In experiments on AlTaO4 (C2/m), the volume is 11.73 Å³/atom (diffraction).
Q: What does SevenNet-l3i5 (machine-learned potential) give for aluminum tantalate (Cmc2₁)?
A: The V/N is 12.2 Å³/atom.

Q: What does EAM (force field) give for FePtNi (Imm2)?
A: The V/N is 11.9 Å³/atom.

Q: What does SevenNet-l3i5 (machine-learned potential) give for SnGe (P6₃mc)?
A: The V/N is 29.1 Å³/atom.

Measurements on PbTe (Fm-3m) find a volume of 33.60 Å³/atom (diffraction).
Task: estimate the DFT-LDA result for lead telluride (Fm-3m).
Answer: V/N 32.5 Å³/atom